First-principles data

CdI2-type TiCl2 by r2SCAN+U+rVV10 -> calculated minimum direct energy gap 2.25 eV
LiSrTe2 (P4/nmm, tetragonal) by DFT (PBE) -> ΔHf -1.19 eV atom⁻¹
TeO2 (Ama2) by r2SCAN+rVV10 -> ΔHf -1.08 eV atom⁻¹ [experiment: TeO2 (P41212): formation enthalpy = -77.75 kcal/mol (298 K)]
MnSe2O5 (Pbcn) by a study of an altermagnet's splitting in HSE06 (with r2SCAN+U's k-mesh correction) (remark: from a coarse k-mesh) -> mean altermagnetic spin-splitting energy calculated with the HSE06 hybrid functional 0.052 eV
MnAl2O(BO3)2 (R-3, rhombohedral) by r2SCAN+U -> ΔHf -2.88 eV atom⁻¹
CaZrCoSi (P4/nmm, tetragonal) by DFT (PBE) -> crystallographic density Dx 4.22 g/cm³, energy above the lowest-energy combination of other phases 85 meV/atom, energy of cohesion 4.99 eV atom⁻¹, density of states at the Fermi level 1.05 per eV per atom
YFe2Co3 (P6/mmm, hexagonal) by DFT (PBE) -> calculated band gap Eg 0.00 eV
C2H4B6O7 (C2, monoclinic) by DFT (PBE) -> atomic volume 25.3 Å³/atom
Th2OsTe (P63/mmc, hexagonal) by DFT (PBE) -> atomic volume 29.4 Å³/atom
LaCo2Zn2 (I4/mmm) by DFT (PBE) -> crystallographic density Dx 7.44 g/cm³, energy above the lowest-energy combination of other phases 94 meV/atom, energy of cohesion 3.43 eV atom⁻¹, density of states at the Fermi level 0.68 per eV per atom
α-CuAlBr4 by DFT (PBE) -> calculated band gap Eg 2.10 eV [experiment: optical gap = 4.39 eV (powder, diffuse reflectance onset)]
BaTiSe3 (P63mc) by DFT (r2SCAN) -> crystallographic density Dx 5.29 g/cm³, energy above the lowest-energy combination of other phases 8 meV/atom, energy of cohesion 4.61 eV atom⁻¹, density of states at the Fermi level 0.05 per eV per atom